As measured, Cd (P63/mmc) at ambient pressure has a band gap of 0 eV (a metal, no gap). SCAN gives hcp Cd in P63/mmc (at 8 GPa) (remark: doubtful: the cell isn't fully relaxed) a theoretical band gap E_g of 0.0 eV.